| Crystal | Symmetry | Method | Result | measured |
|---|---|---|---|---|
| GeSe | P6₃/mmc | rev-vdW-DF2 | bulk modulus 55 GPa | GeSe (Pnma): bulk modulus 37.9 GPa |
| Ta₆CAsN₄ | Pm | DFT (PBE) | volume 13.0 Å³ per atom | - |
| GaBi | P63/mmc | DFT (PBE) | density of states within about 0.2 eV of the Fermi level 0.558 states/eV per atom | - |
| SnCSi6 | R3m | PET-MAD-S 1.6 (machine-learned potential) | elastic constant C44 51.88 GPa; Poisson's ratio (Hill average) 0.255; Vickers hardness (empirical estimate) 8.489 GPa; longitudinal speed of sound in a polycrystal 7.173 km/s; transverse speed of sound in a polycrystal 4.116 km/s; elastic Debye temperature 512.7 K | - |